DFT results

crystal  space group  case  theory  result  measured
Cu7Ag2  P-31m  +4.5% shear strain between [0001] and [1-100]  WC  mean density of states in a window of roughly ±0.2 eV centred on EF 0.264 states/eV per atom  -
potassium hexabromotitanate  I4/m, tetragonal  -  DFT-PBEsol  min. optical phonon freq. at Γ (imag. as negative) 22.95 cm^-1; average electronic part of the relative permittivity 4.452; strong-absorption onset (α = 10 μm⁻¹) 1.763 eV; optical reflectance for 589 nm light 32.08 %; 589 nm refractive index 2.229; k at 589 nm 1.643  -
ordered TaMo0.5W0.5S4  Pmm2, orthorhombic  -  HSE06+D3(BJ)  mean density of states in a window of roughly ±0.4 eV centred on EF 0.288 states/eV per atom  -
CrB-type vanadium monoboride  Cmcm, orthorhombic  uniaxial [010] strain of -3%  mBEEF  V/N 8.7 A^3/atom  unstrained VB (Cmcm): volume 9.43 Å³/atom (diffraction)
Ti2NbAl9  C2/m  -  DFT-PBEsol  V/N 15.6 A^3/atom  -
HgTiPt6  P4/mmm, tetragonal  -  PET-OMat-S (machine-learned potential)  c44 70.01 GPa; polycrystalline Poisson's ratio ν (Hill average) 0.359; longitudinal sound velocity vl (polycrystalline) 3.907 km/s; transverse sound velocity vt of the polycrystalline aggregate 1.835 km/s; ΘD (elastic) 243.7 K  -
BeAg2GeO4  I-4  -  DFT-r2SCAN  bulk modulus K 130 GPa  -
ZrSiC2  P63mc, hexagonal  -  SCAN  V/N 13.3 A^3/atom  -